First-principles data

In the lab, FeB2 (P6/mmm) shows a volume of 8.12 Å³/atom (diffraction). SevenNet-l3i5 (machine-learned potential) gives iron diboride in Pmmn (remark: doubtful: it relaxed to a cell whose proportions differ from the given one's by over 8%) a volume per atom of 7.5 Å³/atom. DFT (r2SCAN) gives Nd2BiO2 in I4/mmm (remark: doubtful: the cell isn't fully relaxed) a magnetic moment of 1.24 μ_B/atom. DFT-LDA predicts that CaN6 in Fddd (-3.6% (100) biaxial strain) has a theoretical bandgap energy of 3.22 eV. PBEsol+DMFT predicts that CoNi2 in C2/m (-1% uniaxial deformation along [010]) has a theoretical bandgap energy of 0.00 eV. G0W0+BSE gives SnSi5N8 in Pm (+6.75% shear strain between [010] and [001]) an Eb^exc of the direct-exciton ground state of 0.570 eV, an energy of the lowest optically active exciton of 4.641 eV, a reflectance at 589 nm of 13.49 % and a real part of the complex refractive index at 589 nm of 2.161. DD-r2SCANH gives AsOI in P-1 a theoretical min. direct gap of 2.964 eV. DFT (PBEsol) predicts that Ni2CuAl in P4/mmm has an electronic DOS in a window of about ±0.2 eV centered on the Fermi energy of 0.270 states/eV per atom, an average vF of 4.287 10⁵ m/s, a polycrystalline shear modulus in the Voigt-Reuss-Hill approximation of 91.52 GPa, a Young's modulus (Voigt–Reuss–Hill average) of 236.4 GPa, a C11 of 278.0 GPa and a C12 of 125.5 GPa. rev-vdW-DF2 predicts that PbFBr in C2/m has a Pb-site bond distance averaged over the first neighbor shell of 2.388 angstrom. DFT-LDA predicts that A15 Mo3Ge in Pm-3n (P = 1.5 GPa) has a volume per atom of 14.5 Å³/atom. hybrid DFT (HSE06) predicts that B6P3BiSb2 in P3m1 (remark: doubtful: it includes the strain energy of another functional's geometry) has a ΔHf of 0.20 eV atom⁻¹. mBEEF predicts that Tl3PoF in Pm-3m has a volume per atom of 30.7 Å³/atom. hybrid DFT (HSE06) predicts that HfPtS3Te in P3m1 (+1.5% uniaxial deformation along [0001]) has a theoretical min. direct gap of 1.421 eV and a median photon energy of the optical transitions of 3.533 eV. Experimentally, unstrained CoIn2 (Fddd) has a volume of 18.46 Å³/atom (diffraction). MACE-MPA-0 (machine-learned potential) predicts that CoIn2 in Fddd (+0.75% uniaxial deformation along [001]) has a volume per atom of 18.5 Å³/atom. DFT (r2SCAN) gives Ta2Co2AlAs in I-42d (at the lattice parameters of Ta2Co2AlSb) a theoretical min. direct gap of 1.020 eV. DFT (PBEsol) gives Al2SSe2 in Cc (+1% [001] uniaxial strain, lateral dimensions fixed) a theoretical min. direct gap of 2.498 eV. PET-OMat-S (machine-learned potential) predicts that TiTa4Fe5 in P4/mmm (-1.2% (001) biaxial strain) has a volume per atom of 13.9 Å³/atom. Measurements on unstrained Ru (hexagonal, P63/mmc) find a band gap of 0 eV (a metal, no gap). hybrid DFT (HSE06) gives hcp Ru in P63/mmc (+3.38% shear strain between [1-100] and [0001]) a theoretical bandgap energy of 0.00 eV. MACE-MPA-0 (machine-learned potential) predicts that Sr4PdAu3 in Pmm2 has a lowest zone-center optical phonon frequency (negative if imaginary) of 32.98 cm^-1. MGGAC predicts that Au2MnF6 in C2/m has a magnetic moment of 0.33 μ_B/atom. PET-OMAD-S (machine-learned potential) gives L11 PtCu in R-3m (+0.8% biaxial strain in the (10-10) plane) a volume per atom of 13.5 Å³/atom. HSE12s predicts that silver chromium thiophosphate in P2/c (+2.4% uniaxial deformation along [001]) (remark: not the ground state) has a maximum local spin moment of 3.141 Bohr magnetons. SCAN predicts that K2TiPoO6 in Fm-3m has a volume per atom of 12.9 Å³/atom. DFT (r2SCAN) gives Cu2SiS4 in I-42m (on the lattice of Cu2SiSe4) an electronic DOS in a window of about ±0.2 eV centered on the Fermi energy of 1.145 states/eV per atom. rSCAN predicts that barium fluorozirconate in Fm-3m ((110) in-plane biaxial strain of -2.25%, no out-of-plane cell relaxation) has a theoretical bandgap energy of 8.00 eV. hybrid DFT (HSE06) gives BaAu2SnTe3Se in P1 a theoretical min. direct gap of 0.391 eV. HSE06+D3 gives Bi2Ga2Te3S3 in Pm a Ga-site bond distance averaged over the first neighbor shell of 2.631 angstrom. vdW-DF2 gives Sr2Ni2GeSi in P4mm an electronic DOS in a window of about ±0.2 eV centered on the Fermi energy of 0.635 states/eV per atom. DFT (r2SCAN) gives Mg5CdS2Se4 in P1 a ΔHf of -1.40 eV atom⁻¹. PBEsol+SOC gives Sr3NiO4 in Pm-3m (remark: not the ground state) a theoretical bandgap energy of 0.00 eV. DFT (PBEsol) gives Ag2MnGeS4 in I-4 (spins 120° spiral) a maximum local spin moment of 4.068 Bohr magnetons and a relative total energy (ferromagnetic start = 0) of -19.59 meV per Mn atom. DFT (r2SCAN) gives Zr5Se4 in I4/m (+1% uniaxial deformation along [110]) a theoretical bandgap energy of 0.00 eV. hybrid DFT (HSE06) predicts that In2AlN2Sb in P-3m1 has a theoretical bandgap energy of 0.00 eV.